{"formula": "SnTe", "sg": "R3m", "measured": "SnTe (Fm-3m): volume = 31.11 Å³/atom (diffraction)", "xc": "r2SCAN+rVV10", "V/N [Å³/atom]": 32}
{"formula": "PdIn4", "sg": "Im-3m", "xc": "r2SCAN", "V/N [Å³/atom]": 25}
{"formula": "Rb2NaScF6", "sg": "Fm-3m", "xc": "r2SCAN+rVV10", "V/N [Å³/atom]": 15}
{"formula": "CaNi2P2", "sg": "I4/mmm", "xc": "PBEsol", "V/N [Å³/atom]": 14}
{"formula": "LaNi4Ge", "sg": "P-6m2", "xc": "r2SCAN", "V/N [Å³/atom]": 15}
{"formula": "Pd2AgCd", "sg": "I4/mmm", "xc": "r2SCAN", "V/N [Å³/atom]": 16}
{"formula": "KAuCl3", "sg": "I4/m", "xc": "r2SCAN+rVV10", "V/N [Å³/atom]": 27}
{"formula": "Pr2CoGaO6", "sg": "R-3", "xc": "r2SCAN+U", "V/N [Å³/atom]": 11}
{"formula": "ErSc3O6", "sg": "Ia-3", "xc": "r2SCAN", "V/N [Å³/atom]": 12}
{"formula": "TaReO6", "sg": "P4", "xc": "r2SCAN", "V/N [Å³/atom]": 14}
{"formula": "Ac3Cu2Se2", "sg": "R-3m", "xc": "r2SCAN", "V/N [Å³/atom]": 28}
{"formula": "Li2Si4O9", "sg": "P2", "xc": "r2SCAN+rVV10", "V/N [Å³/atom]": 14}
{"formula": "ThB12", "sg": "Fm-3m", "xc": "r2SCAN", "V/N [Å³/atom]": 8}
{"formula": "YRu2As2", "sg": "I4/mmm", "xc": "PBEsol", "V/N [Å³/atom]": 17}
{"formula": "IrSb", "sg": "P63/mmc", "xc": "r2SCAN", "V/N [Å³/atom]": 20}
{"formula": "KMgBi", "sg": "P4/nmm", "xc": "r2SCAN+rVV10", "V/N [Å³/atom]": 33}
{"formula": "CaTi2N3", "sg": "Immm", "xc": "r2SCAN", "V/N [Å³/atom]": 12}
{"formula": "BaCdSi", "sg": "Imma", "xc": "r2SCAN+rVV10", "V/N [Å³/atom]": 28}
{"formula": "NaVO3", "sg": "P21/m", "measured": "NaVO3 (Cc): volume = 13.74 Å³/atom (diffraction)", "xc": "r2SCAN", "V/N [Å³/atom]": 14}
{"formula": "MoOBr4", "sg": "I4", "xc": "r2SCAN+D4", "V/N [Å³/atom]": 27}
{"formula": "La3Mg2In", "sg": "P-3m1", "xc": "r2SCAN", "V/N [Å³/atom]": 31}
{"formula": "SbI3Br2Cl6", "sg": "P-1", "xc": "r2SCAN+rVV10", "V/N [Å³/atom]": 33}
{"formula": "ZrPtBi", "sg": "F-43m", "xc": "r2SCAN", "V/N [Å³/atom]": 24}
{"formula": "NaBaPdH3", "sg": "P63/mmc", "xc": "r2SCAN", "V/N [Å³/atom]": 16}